Calculated properties

- AgO (silver(I,III) oxide) [P4₂/mmc]: DFT (PBE) N(E) within ~0.4 eV of EF 0.500 states/eV per atom
- NbWSi4, (010) film, about 12 Å thick ({001} on the underlying tetragonal axes): DFT (PBEsol) calculated band-gap energy 0.00 eV
- PtW [Pmma]: DFT (PBE) ΔHf -0.25 eV atom⁻¹
- Li3Ag [Fm-3m], (110) surface, 9.1 Å film: DFT (PBEsol) surface energy γ 0.64 J/m2
- ScTaO₄ (scandium tantalate) [I4̄m2], F_O (next to 1 Sc and 2 Ta), 25% F: DFT (PBEsol) (remark: doubtful) total spin moment per cell 0.293 μ_B, largest on-site spin moment 0.196 μ_B
- GeSiZr₂(1 0 0) surface [Pmn2₁], 11.5 Å film: DFT-LDA N(E) within ~0.2 eV of EF 0.452 states/eV per atom
- Rb₂S₃ (rubidium trisulfide) [Cmc2₁], (1 0 0) surface plane, 14.7 Å film: HSE06@PBE ionization energy 5.19 eV
- HfTi3O8 [Cmmm], N substituting for O (site 2 of 3), 12.5% N: DFT (PBEsol) length of lattice vector a 6.553 angstrom, lattice constant b 6.720 angstrom, lattice parameter c 6.077 angstrom, mean dopant–neighbour distance over the 3 closest atoms 2.042 angstrom, volume change per atom 2.051 %
- Ge₂NiPt(0 1 0) surface [P2₁/m], 7.2 Å film: DFT (PBEsol) N(E) within ~0.2 eV of EF 0.501 states/eV per atom
- Si₄TiV(1 1 0) surface [F222], 6.1 Å film: DFT (PBE) surface energy γ 2.34 J/m2
- CdZn2Se3 [P3m1], (11-20) surface, 4.0 Å film: DFT-LDA calculated band-gap energy 2.12 eV
- Al₁₂Mo [Im3̄], neutral Mo_Al, 26-atom cell: DFT (PBEsol) average outward displacement of the defect's nearest neighbors -0.036 angstrom, largest displacement of a host atom 0.115 angstrom
- AlO₃Y [P3m1], N_O (next to 1 Al), 4.76% N: DFT (PBE) total spin moment per cell 1 μ_B, largest on-site spin moment 0.507 μ_B
- chalcopyrite CuGaSe2 [I-42d], (110) surface, 7.9 Å film: DFT-LDA (remark: doubtful: it includes the strain energy of another functional's geometry) surface energy γ 0.59 J/m2
- rutile-type silica(1 1 0) surface, 14.7 Å film: PBE+D3(BJ) calculated smallest valence-to-conduction band gap at the same k-point 3.832 eV [lab value: bulk SiO2 (P42/mnm): optical gap = 8.75 eV (single crystal, 290 K, optical absorption threshold)]
- Ag₂AlGaSe₄ [I4̄]: DFT-LDA directional harmonic mean hole mass ⟨1/mh*⟩⁻¹ 0.184 m_0, shear modulus (VRH average) 20.31 GPa, modulus of elasticity (Hill average) 55.34 GPa, highest Gamma-point phonon wavenumber of the calculated cell 348.3 1/cm, alloy formation enthalpy from the I4̄2d parent compounds AgGaSe₂ and AgAlSe₂ 1.318 meV/atom, Poisson's ratio νH in the Hill approximation 0.362
- As₄GaIn₃ [Amm2]: MACE-MPA-0+D3(BJ) (machine-learned potential) shear modulus (VRH average) 21.68 GPa, modulus of elasticity (Hill average) 57.86 GPa, Poisson's ratio νH in the Hill approximation 0.334, hardness (Vickers, empirical estimate) 3.274 GPa, polycrystalline longitudinal elastic wave velocity vl 4.007 km s⁻¹, transverse sound velocity vt of the polycrystalline aggregate 1.999 km s⁻¹
- Al₂NP [R3m], Si_P, 1 in 7: PET-OMat-S (machine-learned potential) (remark: doubtful: it includes the strain energy of another functional's geometry) ΔE_sub 1.98 eV
- CLi(0 1 0) surface [Immm], 12.1 Å film: PBEsol+D3 ionization energy 6.12 eV
- Cu₂GeSe₃ (copper germanium selenide) [Cc], (0 1 0) surface plane, 6.0 Å film: r2SCAN meta-GGA vacuum work function 5.31 eV
- PtPb4 [P4/nbm], (100) surface, 10.0 Å film: DFT (PBEsol) N(E) within ~0.2 eV of EF 0.533 states/eV per atom
- O₄SiSn [P2₁/c]: DFT (PBEsol) mean electronic dielectric constant ε∞ 4.067, long-wavelength index of refraction (isotropic average) 2.017
- SnSiGe2 [Pm], C substituting for Ge (site 2 of 6), 1 in 12: DFT (PBE) length of lattice vector a 7.126 angstrom, lattice constant b 4.103 angstrom, lattice parameter c 10.04 angstrom, mean dopant–neighbour distance over the 4 closest atoms 2.214 angstrom, volume change per atom -4.960 %
- GeSiSn₂(112̄0) surface [P3m1], 6.3 Å film, hydrogen-capped: r2SCAN meta-GGA electron affinity (EA) 3.26 eV
- AlRu₂Ta(1 1 0) surface [P4/mmm], 4.4 Å film: DFT (PBE) (remark: doubtful: it includes the strain energy of another functional's geometry) surface energy γ 2.32 J/m2
- Ge₂MoSi₂Ti(1 1 0) surface [F222], 6.3 Å film: DFT-LDA (remark: doubtful: it includes the strain energy of another functional's geometry) surface energy γ 2.20 J/m2
- Mg₄O₅Zn(1 1 0) surface [C2/m], 5.6 Å film: DFT (PBE) ionization energy 4.68 eV
- CoCu₄(1 0 0) surface [C2/m], 7.3 Å film: WC (remark: doubtful: it includes the strain energy of another functional's geometry) surface energy γ 2.39 J/m2
- Li (lithium metal), (110) surface slab, about 11 Å thick: DFT (PBEsol) N(E) within ~0.2 eV of EF 0.530 states/eV per atom
- wurtzite gallium phosphide(112̄0) surface, 7.7 Å film: MACE-MPA-0 (machine-learned potential) surface energy γ 0.66 J/m2 [lab value: GaP (F-43m): surface energy = 1.5 J/m² (single crystal, (110) face, indentation bend fracture)]
- Ti4CoAl7 [Pmmm]: DFT (PBE) (remark: not the ground state) length of lattice vector a 3.893 angstrom, lattice constant b 3.981 angstrom, lattice parameter c 11.94 angstrom
- HgPbS₂ [R3m]: r2SCAN meta-GGA ΔHf -0.35 eV atom⁻¹